Simulation summary

PBE0 predicts that monoclinic Be2ScF7 [C2, monoclinic] has a volume of 12.6 Å³ per atom.
GGA-PBE gives trigonal MgNb2Co3Sb3 [P3m1, trigonal] a volume of 17.9 Å³ per atom.
r2SCAN+rVV10 predicts that tetragonal V3Ni4Sb4 [I-42m, tetragonal] has a volume of 17.6 Å³ per atom.
r²SCAN gives tetragonal Mn4CoNiPt2 [P4/mmm, tetragonal] a volume of 13.7 Å³ per atom.
r2SCAN+U+rVV10 gives orthorhombic NaNiPO4·H2O [Pmn21, orthorhombic] a volume of 9.7 Å³ per atom.
r2SCAN+rVV10 predicts that orthorhombic CaZn [Cmcm, orthorhombic] has a volume of 25.8 Å³ per atom.
r²SCAN gives tetragonal Ba3Hg2Cd6Zn4 [I4/mmm, tetragonal] a volume of 26.1 Å³ per atom.
r2SCAN+rVV10 gives hexagonal CsMgBi [P63/mmc, hexagonal] a volume of 42.4 Å³ per atom.
r2SCAN+rVV10 gives monoclinic Rb2AgRuCl6 [C2/m, monoclinic] a volume of 26.4 Å³ per atom.
HSE predicts that ZnAl2O4 spinel [Fd-3m, cubic] has a volume of 9.4 Å³ per atom. In experiments on ZnAl2O4 (Fd-3m), the volume is 9.44 Å³/atom (diffraction).
GGA-PBE gives cubic CsRbS [F-43m, cubic] a volume of 43.3 Å³ per atom.
GGA-PBE predicts that monoclinic Mn3FeCo4P4 [Pm, monoclinic] has a volume of 11.2 Å³ per atom.
r2SCAN+rVV10 predicts that CdCl2-type CdBr2 has a volume of 28.8 Å³ per atom.
r2SCAN+U gives V2O3(OH) [P21/m] a volume of 9.2 Å³ per atom.
GGA-PBE predicts that orthorhombic Li6PtS2 [Immm, orthorhombic] has a volume of 16.2 Å³ per atom.
optB86b-vdW gives monoclinic PdTeI4 [P21/c, monoclinic] a volume of 35.8 Å³ per atom.